Computed values

| formula | symmetry | system | theory | remark | calculated band gap [eV] | experimental value |
|---|---|---|---|---|---|---|
| TaSi4C3Ge2 | Cm | - | hybrid DFT (HSE06) | - | 0.00 | - |
| MoTeS₄ | P2/m, no. 10 | biaxial ε∥ = +1%, (100) plane | HSEsol | - | 0.00 | - |
| BaAuGa2Al | I-4m2 | - | hybrid DFT (HSE06) | - | 0.00 | - |
| HfFeIrAl | F4̄3m, no. 216 | - | PBEsol+SOC | doubtful: the gap is so narrow that the bands may be crossed or inverted | 0.07 | - |
| rock-salt CaO | - | - | DD-RSH-CAM | - | 7.17 | band gap 6.9 eV (rocksalt) |
| Cd3HgS4 | Cmmm | - | hybrid DFT (HSE06) | - | 0.70 | - |
| hexagonal Mn₃Ge | P6₃/mmc, no. 194 | biaxial ε∥ = +1.6%, (0001) plane | DFT (PBEsol) | - | 0.00 | unstrained Mn3Ge (phase not stated): band gap 0 eV (a metal, no gap) |
| Rb₂TiBr₂Cl₄ | I4/mmm, no. 139 | - | hybrid DFT (HSE06) | - | 3.01 | - |
| CsVOBr₃Cl | P1, no. 1 | with the lattice vectors of RbVOBr₃Cl | rVV10 | - | 0.90 | - |
| YIn₂GaN₄ | P3m1, no. 156 | with the lattice vectors of ScIn₂GaN₄ | DFT-LDA | - | 0.86 | - |
| Mo2Co | I4/mcm | on the lattice of Ta2Co | hybrid DFT (HSE06) | - | 0.00 | - |
| orthorhombic CuGeO₃ | Pmma, no. 51 | biaxial ε∥ = +0.5%, (001) plane | HSE06+D3(BJ) | not the ground state | 3.40 | unstrained CuGeO3 (orthorhombic chain germanate, Pmma): band gap 3.5 eV (optical absorption) |
| CdZn₂S₃ | I4̄m2, no. 119 | - | mBJ | - | 3.16 | - |
| D022 TiAl3 | I4/mmm | - | HISS | - | 0.00 | TiAl3 (phase not stated): band gap 0 eV (metallic, no gap) |
| Cd₆S₃Se₂Te | C2/m, no. 12 | - | TM | - | 0.00 | - |
| ScIn₃O₆ | Pmn2₁, no. 31 | - | hybrid DFT (HSE06) | - | 2.92 | - |